Computed values

When C2 Ta1 V1 (space group R3m) is calculated with PET-OMat-S (machine-learned potential), the G$_{VRH}$ is 53.85 GPa, the Young's modulus (Voigt–Reuss–Hill average) is 148.2 GPa, the elastic stiffness constant C$_{11}$ is 280.4 GPa, the elastic stiffness constant C$_{12}$ is 167.9 GPa, the elastic stiffness constant C$_{13}$ is 155.5 GPa and the elastic stiffness constant C$_{33}$ is 272.6 GPa.

We ran DFT-PBE on ordered Sc$_{0.5}$Ga$_{0.5}$N (space group P3m1) (+2% biaxial strain in the (0001) plane, other dimensions held) and found that its conduction-band effective mass is 0.20 m0.

When delafossite CuAlO2 (space group R-3m) is calculated with PET-OMAD-S (machine-learned potential), the V/N is 10 Å^3/atom. Experimentally, it has a volume of 10.04 Å³/atom (diffraction).

We ran DFT-r2SCAN on ordered Ta$_{0.5}$Nb$_{0.5}$W (space group P4/mmm) and found that its elastic stiffness constant C$_{13}$ is 188.2 GPa, its elastic stiffness constant C$_{33}$ is 383.0 GPa, its elastic stiffness constant C$_{44}$ is 58.76 GPa, its Drude ħω_p (rms average over x, y and z) is 8.016 eV, its intraband plasma energy for polarisation parallel to the basal plane is 7.990 eV and its c-axis Drude plasma frequency is 8.069 eV.

We ran Stillinger-Weber (force field) on zinc-blende ZnS (space group F-43m) (+1.5% biaxial strain in the (001) plane) and found that its V/N is 20 Å^3/atom. When unstrained ZnS (F-43m) is measured, the volume is 19.84 Å³/atom (diffraction).

When δ-titanium mononitride (+1% biaxial strain in the (110) plane, other dimensions held) is calculated with GFN1-xTB (tight binding), the strain energy per atom is 3.685 meV atom⁻¹ and the average in-plane normal stress (+ tensile, − compressive) is 5.146 GPa.

We ran DFT-PBEsol on Ag1 K2 P1 (space group Cmcm) and found that its θ$_D$ from elastic constants is 217.0 K.

When rhombohedral aluminium carbide (at 10 GPa) is calculated with PET-OMAD-S (machine-learned potential), the elastic stiffness constant C$_{44}$ is 108.1 GPa, the ν (Hill average) is 0.263, the longitudinal wave speed c$_L$ in a polycrystal is 10.52 km/s, the transverse sound velocity v$_t$ of the polycrystalline aggregate is 5.964 km/s and the θ$_D$ from elastic constants is 891.5 K.

We ran GFN1-xTB (tight binding) on zinc-blende InP (space group F-43m) (at 3 GPa) and found that its V/N is 26 Å^3/atom. Experimentally, InP (F-43m) at ambient pressure has a volume of 25.41 Å³/atom (diffraction).

When hexagonal diamond Si (space group P63/mmc) (+1% uniaxial strain along [11-20]) is calculated with GW (G0W0@PBE), the theoretical band-gap energy is 0.8 eV. When unstrained Si (4-layer polytype, P63/mmc) is measured, the band gap is 1.2 eV (optical transmission).

We ran DFT-PBE on LuNi2B2C (space group I4/mmm) and found that its V/N is 11 Å^3/atom.

When Nb2Mo (space group P-3m1) is calculated with DFT-r2SCAN (remark: without LO-TO splitting), the top zone-centre optical mode is 199 cm^-1.